First-principles data

Q: What does DFT (PBE) give for Li₃LaCSe [P3m1, trigonal]?
A: The E_f is -0.58 eV per atom.

Task: estimate the DFT (PBEsol) result for a K₄ZnAs₂(11-20) slab [R-3m, rhombohedral] (5.7 Å film).
Answer: electron affinity (EA) 1.58 eV

Task: estimate the TPSS result for a wurtzite aluminium nitride(10-10) slab (5.4 Å film) (remark: doubtful: it includes the strain energy of another functional's geometry).
Answer: surface energy 2.11 J/m^2

Q: What does DFT-LDA give for the (110) surface of MnAu4 [I4/m] (13.7 Å film)?
A: The density of states within about 0.2 eV of the Fermi energy is 0.382 states/eV per atom, the spin polarization P close to the Fermi level is -26.82 % and the maximum local spin moment is 3.839 μB.

Task: estimate the DFT (PBEsol) result for a Cu₄OS(110) slab [P-43m, cubic] (6.4 Å film) (remark: doubtful).
Answer: computed minimum vertical band gap 0.982 eV

Task: estimate the HSE06@PBE result for HfSn₃O₈ [P2/m, monoclinic].
Answer: computed width of the largest electronic gap close to E_F 3.045 eV and computed highest occupied to lowest unoccupied eigenvalue gap 3.045 eV

Task: estimate the r2SCAN meta-GGA result for a Zn substitutional on Li (ZnLi) (3-fold site) in LiCaSn [P-6m2, hexagonal] (1 in 12) (remark: doubtful).
Answer: density of states within about 0.4 eV of the Fermi energy 0.302 states/eV per atom

Experimentally, InSe (layered, R3m) has an optical gap of 1.73 eV (few layers, 3 layers, 8 K, photoluminescence).
Task: estimate the HSE06 hybrid DFT result for a 2D slab of gamma-indium(II) selenide [R3m, rhombohedral] (2 layers).
Answer: computed band gap E_g 1.76 eV

Q: What does r2SCAN meta-GGA give for YLuGe2O7 [C2]?
A: The electron effective mass is 0.43 m0.

Task: estimate the DFT (PBEsol) result for the (11-20) surface of Y2CH2 [P-3m1] (3.6 Å film).
Answer: electron affinity (EA) 1.81 eV

Q: What does DFT (PBE) give for a neutral Si-on-C antisite defect (SiC) (site 1 of 2) in ordered Ge₀.₅Si₄.₅C [Pm, monoclinic] (24-atom cell)?
A: The density of states within about 0.4 eV of the Fermi energy is 0.092 states/eV per atom.

Task: estimate the DFT (PBE) result for an yttrium oxide chloride(101) slab [P4/nmm, tetragonal] (6.6 Å film).
Answer: VBM depth below vacuum 6.44 eV

Measurements on GaSe (phase not stated) find an electron affinity of 3.35 eV.
Q: What does HSE06@PBE give for a 2D slab of gamma-gallium monoselenide [R3m, rhombohedral] (1 layer)?
A: The electron affinity (EA) is 3.48 eV.

Task: estimate the PBE+D3(BJ) result for the neutral Na vacancy (VNa) in ordered Na₀.₂₅Li₀.₇₅H [Pm-3m, cubic] (32-atom cell, from the pure elements) (remark: doubtful: it includes the strain energy of another functional's geometry).
Answer: defect formation energy 3.38 eV

Q: What does r2SCAN meta-GGA give for a sheet of BiSbSe2Te?
A: The lattice parameter a is 4.186 angstrom and the separation of the outermost nuclei along the surface normal is 7.021 angstrom.

Q: What does DFT (PBE) give for a neutral Sr-on-Ba antisite in BaSrZrNbO6 [F-43m] (40-atom cell, from the pure elements) (remark: doubtful: it includes the strain energy of another functional's geometry)?
A: The defect formation energy is 0.02 eV.

Q: What does DFT (PBE) give for a MoOS(100) slab [Cmmm, orthorhombic] (6.9 Å film)?
A: The surface energy is 0.32 J/m^2.

Task: estimate the HSE06@PBE result for ordered Sn₀.₅Ge₀.₅S₂ [P2/m, monoclinic].
Answer: computed band gap E_g 1.57 eV

Task: estimate the rev-vdW-DF2 result for the neutral W vacancy (VW) in NbWSe₃Te [P3m1, trigonal] (24-atom cell, from the pure elements) (remark: doubtful: it includes the strain energy of another functional's geometry).
Answer: defect formation energy 4.17 eV

Task: estimate the DFT (PBEsol) result for HfZrPbSiO8 [I-4m2].
Answer: volume per atom 12.3 Å^3/atom

Q: What does PET-OMat-S+D3(BJ) (machine-learned potential) give for silver tetrachloroaluminate [C2/m, monoclinic]?
A: The K_0 is 21 GPa.

Task: estimate the r2SCAN meta-GGA result for neutral H in an interstitial position (Hᵢ) in niobium(II) oxide [Pm-3m, cubic] (24-atom cell).
Answer: density of states within about 0.4 eV of the Fermi energy 0.343 states/eV per atom

When bulk Ta2O5 (Amm2) is measured, the band gap is 4.0 eV (powder, diffuse reflectance).
Task: estimate the PBE0@PBE result for a ditantalum pentoxide(110) slab [Cmmm, orthorhombic] (3.7 Å film).
Answer: computed minimum vertical band gap 5.478 eV

Q: What does DFT (PBE) give for InGaSc₂O₆ [Cm, monoclinic]?
A: The E_f is -2.56 eV per atom.

Q: What does r2SCAN meta-GGA give for a neutral Ti-on-P antisite in TiAgZn3P4 [P-43m] (36-atom cell, from the pure elements)?
A: The defect formation energy is -2.78 eV.

Task: estimate the r2SCAN+rVV10 result for WMo₂C₃ [P-6m2, hexagonal].
Answer: density of states within about 0.4 eV of the Fermi energy 0.197 states/eV per atom

Q: What does DFT-LDA give for CrNbSe₄ [Pmn2₁, orthorhombic]?
A: The computed band gap E_g is 0.00 eV.

Q: What does DFT (PBE) give for the (010) surface of TiTaAl4 [Amm2] (3.9 Å film)?
A: The E_vac − E_F is 4.16 eV.

Task: estimate the HSE06@PBE result for the (010) surface of CsGeBr2Cl [Cm] (16.0 Å film).
Answer: computed band gap E_g 3.05 eV

Q: What does DFT (PBE) give for an ordered Sr₀.₅Ca₀.₅(101) slab [P4/mmm, tetragonal] (13.4 Å film)?
A: The computed band gap E_g is 0.00 eV.

Task: estimate the r2SCAN meta-GGA result for substitutional Fe (FeRh) in face-centered cubic elemental rhodium (3.7% Fe).
Answer: lattice parameter a 3.801 angstrom, average distance from the dopant site to its 12 nearest neighbors 2.668 angstrom and relative change in volume per atom -0.277 %

Q: What does DFT (PBEsol) give for the (010) surface of TaNbAsP [Imm2] (6.8 Å film)?
A: The E_vac − E_F is 4.74 eV.